Task: estimate the HSE06 hybrid DFT result for a Cd-on-Hg substitution (site 2 of 2) in Hg<sub>2</sub>SiTe<sub>4</sub> (I-4) (1 in 10).
Answer: theoretical widest gap near the Fermi level 1.339 eV and theoretical gap between filled and empty levels 1.339 eV

Q: What does HSE06 hybrid DFT give for a Hf-on-Nb substitution in KNbO<sub>3</sub> (potassium niobate) (P4mm) (1 in 6) (remark: doubtful: the moment doesn't fit the electron count, so bands are partly filled on this k-mesh)?
A: The theoretical widest gap near the Fermi level is 3.145 eV, the theoretical gap between filled and empty levels is 0.000 eV, the net spin moment of the cell is 0.500 μB and the largest spin moment on one atom is 0.058 μB.

Task: estimate the HSE06 hybrid DFT result for chalcopyrite AgInSe2 (I-42d).
Answer: theoretical widest gap near the Fermi level 0.955 eV and theoretical gap between filled and empty levels 0.955 eV
In experiments on AgInSe2 (I-42d), the band gap is 1.18 eV.

Task: estimate the r2SCAN+D3(BJ)-ATM result for a Ca-on-Sn substitution in ilmenite cadmium metastannate (1 in 8).
Answer: theoretical widest gap near the Fermi level 1.617 eV and theoretical gap between filled and empty levels 0.029 eV
Measurements on undoped CdSnO3 (ilmenite, R-3) find a band gap of 3.07 eV.

Task: estimate the HSE06 hybrid DFT result for Ga<sub>3</sub>AlNAs<sub>3</sub> (Pmm2).
Answer: theoretical widest gap near the Fermi level 0.603 eV and theoretical gap between filled and empty levels 0.603 eV

Task: estimate the HSE06 hybrid DFT result for Cs<sub>6</sub>OTe<sub>2</sub> (Fm-3m).
Answer: theoretical widest gap near the Fermi level 2.340 eV and theoretical gap between filled and empty levels 2.340 eV

Task: estimate the r2SCANh result for a Ti-on-W substitution in tetragonal barium tungstate (1 in 8).
Answer: theoretical widest gap near the Fermi level 4.224 eV, theoretical gap between filled and empty levels 0.000 eV, net spin moment of the cell 2 μB and largest spin moment on one atom 0.469 μB

Task: estimate the HSE06 hybrid DFT result for the neutral Sc vacancy in Mg<sub>2</sub>ScTaO<sub>6</sub> (R3) (40-atom cell).
Answer: theoretical widest gap near the Fermi level 3.146 eV, theoretical gap between filled and empty levels 2.412 eV, net spin moment of the cell 3 μB and largest spin moment on one atom 0.768 μB

Q: What does HSE06 hybrid DFT give for Mg<sub>3</sub>Pb<sub>4</sub>S<sub>7</sub> (R-3m)?
A: The theoretical widest gap near the Fermi level is 0.443 eV and the theoretical gap between filled and empty levels is 0.443 eV.

Q: What does HSE06 hybrid DFT give for trirutile LiNbWO<sub>6</sub>?
A: The theoretical widest gap near the Fermi level is 3.877 eV and the theoretical gap between filled and empty levels is 3.877 eV.

Task: estimate the HSE06 hybrid DFT result for S substituting for Te (site 2 of 5) in SnGe7Se3Te5 (Pm) (1 in 10).
Answer: theoretical widest gap near the Fermi level 0.439 eV and theoretical gap between filled and empty levels 0.439 eV

Q: What does LAK give for neutral Mg on the Sc site (site 1 of 2) in Mg<sub>3</sub>Sc<sub>2</sub>SiO<sub>8</sub> (Cm) (28-atom cell)?
A: The theoretical widest gap near the Fermi level is 4.111 eV and the theoretical gap between filled and empty levels is 0.479 eV.

Task: estimate the HSE06 hybrid DFT result for Ba4SbSe2Br (I4/mmm).
Answer: theoretical widest gap near the Fermi level 1.179 eV and theoretical gap between filled and empty levels 1.179 eV

Task: estimate the DFT (PBEsol) result for a P-on-Si substitution (site 6 of 6) in Ge<sub>4</sub>Si<sub>3</sub> (Imm2) (1 in 12).
Answer: theoretical widest gap near the Fermi level 0.209 eV and theoretical gap between filled and empty levels 0.000 eV

Q: What does DD-r2SCANH give for ordered InTe<sub>0.375</sub>Se<sub>0.5</sub>S<sub>0.125</sub> (P3m1)?
A: The theoretical widest gap near the Fermi level is 1.071 eV and the theoretical gap between filled and empty levels is 1.071 eV.

Q: What does DFT (PBEsol) give for a Te-on-Br substitution in K<sub>3</sub>F<sub>2</sub>Br (Immm) (1 in 5)?
A: The theoretical widest gap near the Fermi level is 3.296 eV and the theoretical gap between filled and empty levels is 0.165 eV.

Q: What does GW (G₀W₀@r2SCAN) give for C substituting for Zn in ZnTe (P6422) (1 in 12)?
A: The theoretical widest gap near the Fermi level is 1.082 eV and the theoretical gap between filled and empty levels is 1.082 eV.
Measurements on undoped ZnTe (F-43m) find a band gap of 2.26 eV.

Q: What does GW (G₀W₀@r2SCAN) give for the neutral Ti vacancy in TiN<sub>3</sub>Cl<sub>3</sub> (P-1) (28-atom cell)?
A: The theoretical widest gap near the Fermi level is 1.813 eV and the theoretical gap between filled and empty levels is 1.575 eV.

Q: What does HSE06 hybrid DFT give for a S-on-O substitution in Cs<sub>3</sub>AuO (cesium auride oxide) (P6<sub>3</sub>/mmc) (1 in 6)?
A: The theoretical widest gap near the Fermi level is 2.458 eV and the theoretical gap between filled and empty levels is 2.458 eV.

Task: estimate the MN15 result for a Re-on-Ta substitution in wolframite-type scandium tantalate (1 in 4) (remark: doubtful).
Answer: theoretical widest gap near the Fermi level 3.895 eV

Q: What does DFT-LDA give for an Y-on-Ca substitution in cubic perovskite rubidium calcium hydride (7.14% Y)?
A: The theoretical widest gap near the Fermi level is 2.637 eV and the theoretical gap between filled and empty levels is 0.000 eV.

Task: estimate the HSEsol result for P substituting for S (site 1 of 4) in Zn7S4Se3 (R3m) (25% P) (remark: doubtful: the moment doesn't fit the electron count, so bands are partly filled on this k-mesh).
Answer: theoretical widest gap near the Fermi level 1.243 eV, theoretical gap between filled and empty levels 0.000 eV, net spin moment of the cell 0.556 μB and largest spin moment on one atom 0.309 μB

Q: What does HSE06 hybrid DFT give for a Te-on-Se substitution (site 4 of 4) in BaGe<sub>3</sub>Se<sub>4</sub> (Pm) (1 in 16) (remark: doubtful: the cells may differ in a second way, such as a distortion that only some of them made, so their differences needn't come from the stated change)?
A: The theoretical widest gap near the Fermi level is 1.036 eV and the theoretical gap between filled and empty levels is 1.036 eV.

Task: estimate the r2SCANh result for TaO<sub>2</sub> (tantalum dioxide) (I4<sub>1</sub>/a).
Answer: theoretical widest gap near the Fermi level 2.203 eV and theoretical gap between filled and empty levels 1.079 eV
When TaO2 (P42/mnm) is measured, the band gap is 0.3 eV (film, spectroscopic ellipsometry).